Simulation summary

| formula | symmetry | case | method | remark | bulk modulus B [GPa] | experiment |
|---|---|---|---|---|---|---|
| monoclinic Y4S5O | Cm, No. 8 | - | MACE-MPA-0+D3(BJ) (machine-learned potential) | - | 75 | - |
| tetragonal Ba2Ca3As2O2 | I4/mmm, No. 139 | - | PET-OMat-S (machine-learned potential) | - | 43 | - |
| orthorhombic InGaAsP | Pmn2_1, No. 31 | - | PBEsol | - | 68 | - |
| rhombohedral In4P2AsSb | R3m, No. 160 | - | PBE | - | 49 | - |
| Ni2PtPd | P4/mmm | - | EAM (force field) | - | 184 | - |
| Cd3GaN | Pm-3m | - | PET-OMat-S (machine-learned potential) | - | 64 | - |
| rhombohedral RuMoN2 | R-3m, No. 166 | - | PBE | - | 322 | - |
| monoclinic In4Ga2P3As3 | Cm, No. 8 | - | MACE-MPA-0 (machine-learned potential) | - | 62 | - |
| wurtzite InSb | - | - | PBE | - | 36 | InSb (F-43m): bulk modulus 46.6 GPa (300 K, from measured elastic constants) |
| Ba2SrZr3O9 | P4/mmm | - | PBE | - | 151 | - |
| tetragonal La2FeCoSi2 | P-4m2, No. 115 | - | PBE | - | 56 | - |
| monoclinic MgTiO3 | C2/c, No. 15 | - | MACE-MPA-0 (machine-learned potential) | - | 96 | MgTiO3 (R-3): bulk modulus 161 GPa (single crystal, high-pressure single-crystal X-ray diffraction) |
| cubic MgLu2In | Fm-3m, No. 225 | - | r2SCAN+rVV10 | - | 63 | - |
| LuInGa2O6 | R3 | - | MACE-MPA-0 (machine-learned potential) | - | 172 | - |
| trigonal ScGaN2 | P3m1, No. 156 | constrained to the InGaN2 lattice | PBE | - | 119 | - |
| hcp Pb | P63/mmc | - | PBEsol | - | 47 | bulk modulus 46.63 GPa (hcp, high-pressure phase, extrapolated to zero pressure, diamond anvil XRD) |
| trigonal Ga2AlP2Sb | P3m1, No. 156 | - | PBE | - | 62 | - |
| LiPSe2 | P4/mmm | - | PBE | - | 63 | - |
| cubic ZrN | - | - | RPBE | - | 239 | bulk modulus 248 GPa |
| SrBaO2 | R-3m | at 4 GPa | rigid-ion Morse (force field) | - | 85 | - |
| monoclinic ZrPt2NiSi4 | Pm, No. 6 | - | PET-OMat-S (machine-learned potential) | - | 142 | - |
| cubic SnSiO4 | F-43m, No. 216 | - | PET-MAD-S 1.6+D3(BJ) (machine-learned potential) | - | 123 | - |
| vacancy-ordered double perovskite Cs2PbCl6 | Fm-3m | - | PBEsol+D3(BJ) | - | 17 | - |
| trigonal In2Ga3AlP6 | P3m1, No. 156 | - | SevenNet-0+D3(BJ) (machine-learned potential) | - | 75 | - |
| PtCu2Al | Cmmm | - | EAM (force field) | doubtful: it relaxed to a cell whose proportions differ from the given one's by over 8% | 127 | - |
| rutile TiO2 | P4_2/mnm, No. 136 | - | PBE | - | 211 | bulk modulus 222 GPa (rutile, 298 K) |
| trigonal TiHfNbN3 | P3m1, No. 156 | - | PET-OMat-S (machine-learned potential) | - | 264 | - |
| cubic Mo6PbSn | Pm-3, No. 200 | - | PET-OMAD-S (machine-learned potential) | - | 220 | - |
| rhombohedral ScGaAl2Se6 | R3, No. 146 | - | MACE-MPA-0 (machine-learned potential) | - | 65 | - |
| hexagonal NbP | P-6m2, No. 187 | - | PET-MAD-S 1.6 (machine-learned potential) | - | 169 | NbP (I41md): bulk modulus 207 GPa (synchrotron XRD in a diamond anvil cell) |
| orthorhombic Sb3GaPAs3 | Pmm2, No. 25 | - | LDA | - | 54 | - |
| InAl5P6 | Cm | - | PET-OMAD-S (machine-learned potential) | - | 80 | - |